Calculated properties

- Cu2Ni6Co2H5 [#65]: r²SCAN K_0 191 GPa
- MnP-type FeP [Pnma]: r²SCAN K_0 170 GPa; vs experiment: bulk modulus = 205 GPa (MnP-type orthorhombic, high-pressure diffraction)
- TiScO3 [#148]: r²SCAN K_0 202 GPa
- ThCu2O4 [#88]: r²SCAN K_0 179 GPa
- VThO3 [#62]: r2SCAN+U K_0 174 GPa
- Rh7Mn9Li7O32 [#8]: r2SCAN+U K_0 131 GPa
- Al2Co [#225]: r²SCAN K_0 127 GPa
- TcMo2O8 [#12]: r2SCAN+U K_0 27 GPa